{"compound": "cubic perovskite rubidium magnesium fluoride", "space_group": "Pm-3m", "method": "HSE06@PBE", "theoretical minimum direct energy gap [eV]": 9.686}
{"compound": "LuInGa2O6 (lutetium indium gallium oxide)", "space_group": "R3", "method": "SCAN", "theoretical minimum direct energy gap [eV]": 3.241}
{"compound": "Ge2CO6", "space_group": "C2", "method": "HSE06@PBE", "theoretical minimum direct energy gap [eV]": 5.798}
{"compound": "YSi2NbO8", "space_group": "I-4", "method": "GW (G0W0 from PBE)", "theoretical minimum direct energy gap [eV]": 4.511}
{"compound": "GaGe2SbS5", "system": "two-dimensional crystal", "method": "HSE06@PBE", "theoretical minimum direct energy gap [eV]": 1.067}
{"compound": "InGaS2 (indium gallium sulfide)", "space_group": "P-6m2", "system": "biaxially strained by +2.25% in the (0001) plane", "method": "HSE06@PBE", "theoretical minimum direct energy gap [eV]": 1.345}
{"compound": "8H-silicon carbide", "system": "biaxially strained by +0.8% in the (0001) plane", "method": "HSE06@PBE", "theoretical minimum direct energy gap [eV]": 3.885, "observed": "unstrained SiC (cubic, F-43m): smallest direct gap 6.0 eV (300 K)"}
{"compound": "In3Sc2AlN6 (indium scandium aluminum nitride)", "space_group": "P31m", "method": "r²SCAN", "theoretical minimum direct energy gap [eV]": 1.996}
{"compound": "Al5As2Sb3", "space_group": "I-4m2", "method": "HSE", "theoretical minimum direct energy gap [eV]": 1.504}
{"compound": "Mg2Zn3CdO6 (magnesium zinc cadmium oxide)", "space_group": "Cm", "system": "uniaxial strain ε = +3% along [010]", "method": "HSE06@PBE", "theoretical minimum direct energy gap [eV]": 2.900}
{"compound": "β-quartz silica", "method": "HSEsol", "theoretical minimum direct energy gap [eV]": 7.369, "observed": "SiO2 (P42/mnm): optical gap 8.75 eV (single crystal, 290 K, optical absorption threshold)"}
{"compound": "ice VIII (water)", "space_group": "I4_1/amd", "system": "biaxially strained by +1% in the (001) plane", "method": "HSE06@PBE", "theoretical minimum direct energy gap [eV]": 7.488, "observed": "unstrained H2O (ice, P63/mmc): optical gap 7.4 eV (ultraviolet absorption edge)"}